{"formula": "cubic Ag1 C4 In1 N4", "sg": "P4̄3m", "case": "at 3 GPa", "xc": "r²SCAN", "remark": "without LO-TO splitting", "highest zone-center phonon frequency [cm-1]": 2319}
{"formula": "monoclinic Bi1 O5 V1", "sg": "C2/c", "case": "+1.5% biaxial strain in the (001) plane, other dimensions held", "xc": "r²SCAN", "remark": "without LO-TO splitting", "highest zone-center phonon frequency [cm-1]": 891}
{"formula": "tetragonal Lu1 Zr3", "sg": "P4/mmm", "xc": "GGA-PBEsol", "remark": "without LO-TO splitting", "highest zone-center phonon frequency [cm-1]": 175}
{"formula": "orthorhombic chromium monoboride", "sg": "Cmcm", "xc": "r²SCAN", "remark": "without LO-TO splitting", "highest zone-center phonon frequency [cm-1]": 843}
{"formula": "rhombohedral Cl6 Na2 Sn1 Sr1", "sg": "R3", "xc": "GGA-PBEsol", "remark": "without LO-TO splitting", "highest zone-center phonon frequency [cm-1]": 222}
{"formula": "orthorhombic Mo1 Nb2 Ta1 W2", "sg": "Cmmm", "xc": "HSE", "remark": "without LO-TO splitting", "highest zone-center phonon frequency [cm-1]": 236}
{"formula": "β-molybdenum monoboride", "sg": "Cmcm", "case": "-0.8% biaxial strain in the (001) plane", "xc": "HSE", "remark": "without LO-TO splitting", "highest zone-center phonon frequency [cm-1]": 687}
{"formula": "Sb4S5", "sg": "P21", "case": "at 2 GPa", "xc": "rVV10", "remark": "without LO-TO splitting", "highest zone-center phonon frequency [cm-1]": 329}
{"formula": "cubic dicobalt silicide", "sg": "Fm3̄m", "case": "+1% biaxial strain in the (001) plane", "xc": "PET-OMat-S (machine-learned potential)", "remark": "without LO-TO splitting", "highest zone-center phonon frequency [cm-1]": 411}
{"formula": "orthorhombic strontium stannate", "sg": "Cmcm", "xc": "GGA-PBEsol", "remark": "without LO-TO splitting", "highest zone-center phonon frequency [cm-1]": 653}
{"formula": "monoclinic As4 Ba4 In1 Tl3", "sg": "Cm", "xc": "r²SCAN", "remark": "without LO-TO splitting", "highest zone-center phonon frequency [cm-1]": 156}
{"formula": "tetragonal Ge1 Hf4 S4 Si3", "sg": "I4̄2m", "case": "on the lattice of Nb4Si3GeS4", "xc": "r2SCAN+rVV10", "remark": "without LO-TO splitting", "highest zone-center phonon frequency [cm-1]": 442}
{"formula": "rhombohedral ordered Hg₀.₆Zn₀.₄Te", "sg": "R3m", "xc": "GGA-PBEsol", "remark": "without LO-TO splitting", "highest zone-center phonon frequency [cm-1]": 182}
{"formula": "CuAl3As2Te2", "sg": "P-4m2", "xc": "r²SCAN", "remark": "without LO-TO splitting", "highest zone-center phonon frequency [cm-1]": 378}
{"formula": "orthorhombic Cr1 Pt4 V1", "sg": "Pmmm", "case": "+3% uniaxial strain along [010]", "xc": "SevenNet-l3i5 (machine-learned potential)", "remark": "without LO-TO splitting", "highest zone-center phonon frequency [cm-1]": 225}
{"formula": "cubic Ag1 Ti1", "sg": "Pm3̄m", "xc": "HSE", "remark": "without LO-TO splitting", "highest zone-center phonon frequency [cm-1]": 192}
{"formula": "Li2BeSnTe4", "sg": "I-4", "xc": "r²SCAN", "remark": "without LO-TO splitting", "highest zone-center phonon frequency [cm-1]": 427}
{"formula": "tetragonal B1 C2 Mg2", "sg": "I4/mmm", "xc": "HSE", "remark": "without LO-TO splitting", "highest zone-center phonon frequency [cm-1]": 1491}
{"formula": "Ba2TaSnO6", "sg": "P4/mmm", "xc": "GGA-PBEsol", "remark": "without LO-TO splitting", "highest zone-center phonon frequency [cm-1]": 654}
{"formula": "trigonal lithium oxide", "sg": "P3̄m1", "xc": "rev-vdW-DF2", "remark": "without LO-TO splitting", "highest zone-center phonon frequency [cm-1]": 528, "measured": "Li2O (antifluorite, Fm-3m): highest zone-centre phonon = 520 cm⁻¹ (powder, Raman spectroscopy)"}
{"formula": "monoclinic Be1 Hg3 Mg2 Se3 Te3", "sg": "Cm", "xc": "HSE", "remark": "without LO-TO splitting", "highest zone-center phonon frequency [cm-1]": 377}
{"formula": "RbCu3Se2", "sg": "P-3m1", "xc": "GGA-PBEsol", "remark": "without LO-TO splitting", "highest zone-center phonon frequency [cm-1]": 343}
{"formula": "w-boron nitride", "case": "+2.25% shear strain between [11-20] and [1-100]", "xc": "non-SCC DFTB (tight binding)", "remark": "without LO-TO splitting", "highest zone-center phonon frequency [cm-1]": 966, "measured": "unstrained BN (hexagonal, AA' stacking, P63/mmc): highest zone-centre phonon = 1367 cm⁻¹ (infrared spectroscopy)"}
{"formula": "hexagonal At2 H1 Sc1", "sg": "P6₃/mmc", "xc": "rVV10", "remark": "without LO-TO splitting", "highest zone-center phonon frequency [cm-1]": 846}
{"formula": "orthorhombic B3 C1 Mo6", "sg": "Amm2", "xc": "MACE-MPA-0 (machine-learned potential)", "remark": "without LO-TO splitting", "highest zone-center phonon frequency [cm-1]": 560}
{"formula": "trigonal ordered Mg₀.₂₅Hg₀.₇₅S", "sg": "P3m1", "case": "+2.25% shear strain between [1-100] and [0001]", "xc": "r²SCAN", "remark": "without LO-TO splitting", "highest zone-center phonon frequency [cm-1]": 347}
{"formula": "monoclinic silver metagermanate", "sg": "Cc", "xc": "GGA-PBEsol", "remark": "without LO-TO splitting", "highest zone-center phonon frequency [cm-1]": 784}
{"formula": "C54 titanium digermanide", "xc": "PET-MAD-S 1.6 (machine-learned potential)", "remark": "without LO-TO splitting", "highest zone-center phonon frequency [cm-1]": 308}
{"formula": "monoclinic Ga1 In3 S3 Se1", "sg": "Pm", "case": "-2% biaxial strain in the (001) plane", "xc": "PET-OMat-S (machine-learned potential)", "remark": "without LO-TO splitting", "highest zone-center phonon frequency [cm-1]": 327}
{"formula": "monoclinic Ag2 Cd1 S4 Sn1", "sg": "Pm", "xc": "DFT-LDA", "remark": "without LO-TO splitting", "highest zone-center phonon frequency [cm-1]": 339}
{"formula": "orthorhombic Cd2 Hg2 Mg1 S5", "sg": "Imm2", "case": "on the lattice of MgHg2Zn2S5", "xc": "HSE", "remark": "without LO-TO splitting", "highest zone-center phonon frequency [cm-1]": 409}
{"formula": "tetragonal platinum(II) sulfide", "sg": "P4₂/mmc", "xc": "PBEsol0+SOC", "remark": "without LO-TO splitting", "highest zone-center phonon frequency [cm-1]": 495}